Lu2CoGa3 (P63/mmc): theory against experiment

Volume
- calculated, DFT-PBE: 18.44 Å³/atom
- measured: 18.46 Å³/atom (diffraction)

Lattice constant c
- calculated, DFT-PBE: 6.827 Å
- measured: 6.823 Å (diffraction)

Lattice constant a
- calculated, DFT-PBE: 8.651 Å
- measured: 8.659 Å (diffraction)